DFT results

In the lab, SiC (P63mc) shows a band gap of 2.8 eV (8-layer polytype, optical). When 8H-SiC (P63mc) is calculated with GW (G0W0 from r2SCAN), the calculated electronic band gap is 3.01 eV.
When tetragonal Ba2Zn4Sn3Bi (P-4m2) is calculated with DFT (r2SCAN), the reflectivity (450 nm) is 58 %, the reflectivity (550 nm) is 58 %, the reflectivity (633 nm) is 54 % and the reflectivity (650 nm) is 53 %.